With DFT-LDA, we obtain for IrNi3SiGe [P-6m2, hexagonal] an atomic volume of 11.8 Å³ per atom.
Calculations on SrZrF6 [Fm-3m, cubic] with PET-OMat-S (machine-learned potential) yield an atomic volume of 22.2 Å³ per atom.
Calculations on C2HgN2O2 [Cmce] (at 1.5 GPa) with rev-vdW-DF2 yield an atomic volume of 14.1 Å³ per atom.
Calculations on CaZnBiSb [I4/mmm, tetragonal] (+0.5% biaxial strain in the (100) plane) with r2SCAN meta-GGA yield an atomic volume of 27.1 Å³ per atom.
Calculations on Zr3W3C5 [Cm, monoclinic] (-2% biaxial strain in the (001) plane) with DFT (PBEsol) yield an atomic volume of 11.9 Å³ per atom.
With DFT (PBEsol), we obtain for CdLaAu2Zn2 [P-3m1, trigonal] (+0.75% uniaxial strain along [11-20]) an atomic volume of 20.1 Å³ per atom.
Calculations on C12H8O2S [C2/c] (at 1 GPa) with HSE06+D3 yield an atomic volume of 9.8 Å³ per atom. Experiment gives C12H8O2S (C2/c) at ambient pressure a volume of 10.61 Å³/atom (173 K, diffraction).
With PET-OMat-S+D3(BJ) (machine-learned potential), we obtain for MoCl6 [P-31m, trigonal] (at 1 GPa) an atomic volume of 23.4 Å³ per atom.
Calculations on Ag3AlF8 [C222, orthorhombic] (+2% uniaxial strain along [100]) with DFT (PBEsol) yield an atomic volume of 15.5 Å³ per atom.
With DFT (PBEsol), we obtain for AuCuIn2Se2Te2 [C2] an atomic volume of 28.2 Å³ per atom.
With OFR2, we obtain for Ca2BiNbO6 [C2/m, monoclinic] an atomic volume of 13.8 Å³ per atom.
With DFT (PBE), we obtain for TiTaFe4 [P3m1] an atomic volume of 12.8 Å³ per atom.
With DFT (PBEsol), we obtain for Pd4Zn5 [I4/mmm, tetragonal] an atomic volume of 14.0 Å³ per atom.
Calculations on Y5Cu4Ga [P4/mmm] (at 2 GPa) with MACE-MPA-0 (machine-learned potential) yield an atomic volume of 21.1 Å³ per atom.
With DFT (PBEsol), we obtain for Co2Ni2AgAl5 [P2/m, monoclinic] an atomic volume of 12.4 Å³ per atom.
With SevenNet-0 (machine-learned potential), we obtain for Al8N2AsP3Sb2 [C2, monoclinic] an atomic volume of 19.6 Å³ per atom.
With DFT (PBEsol), we obtain for BaCo2Ge [P63/mmc] an atomic volume of 20.4 Å³ per atom.
With r2SCAN meta-GGA, we obtain for CdGaSiN3 [Cc, monoclinic] an atomic volume of 11.7 Å³ per atom.
With DFT-LDA, we obtain for K2CuAuBr6 [I4/mmm, tetragonal] an atomic volume of 27.5 Å³ per atom.
Calculations on Ru4CuAl5 [P4/mmm, tetragonal] (+1.5% uniaxial strain along [100]) with r2SCAN meta-GGA yield an atomic volume of 13.3 Å³ per atom.
Calculations on Zr2V2S7Se [Cm] with DFT (PBEsol) yield an atomic volume of 19.8 Å³ per atom.
Calculations on Cd3Hg2ZnTe6 [Cm, monoclinic] (-1.5% biaxial strain in the (001) plane) with DFT (PBEsol) yield an atomic volume of 32.7 Å³ per atom.
Calculations on ScSb [P63/mmc, hexagonal] (started as wurtzite) with r2SCAN meta-GGA yield an atomic volume of 31.4 Å³ per atom. Measurements on ScSb (Fm-3m) find a volume of 24.87 Å³/atom (diffraction).
With PET-MAD-S 1.6 (machine-learned potential), we obtain for K3BAs2 [C2/c, monoclinic] an atomic volume of 31.0 Å³ per atom.
Calculations on Ti2PdNiSi4 [Pm, monoclinic] with DFT (PBEsol) yield an atomic volume of 14.0 Å³ per atom.
With PET-OMat-S (machine-learned potential), we obtain for RhBiSe [P213, cubic] (at 3 GPa) an atomic volume of 21.0 Å³ per atom.
With DFT (PBEsol), we obtain for Ni12In2AlGa [I4/mmm] (-2.4% biaxial strain in the (001) plane) an atomic volume of 11.5 Å³ per atom.
With DFT (PBEsol), we obtain for CsCl-type VRu (+1.2% uniaxial strain along [111]) an atomic volume of 13.2 Å³ per atom. In experiments on unstrained VRu (Pm-3m), the volume is 13.37 Å³/atom (diffraction).
With DFT (PBEsol), we obtain for TiO2 [I41/amd] an atomic volume of 24.3 Å³ per atom. Experimentally, TiO2 (P42/mnm) has a volume of 10.38 Å³/atom (diffraction).
With SevenNet-l3i5 (machine-learned potential), we obtain for TaNb2Ni2Al7 [Cm, monoclinic] (at 4 GPa) an atomic volume of 14.6 Å³ per atom.
With MS-PBEl, we obtain for PdRu [P-3m1, trigonal] an atomic volume of 14.1 Å³ per atom.
With rVV10, we obtain for C10H4N2S2 [P21/c, monoclinic] (+3% biaxial strain in the (010) plane) an atomic volume of 12.6 Å³ per atom. Measurements on unstrained C10H4N2S2 (P21/c) find a volume of 12.86 Å³/atom (293 K, diffraction).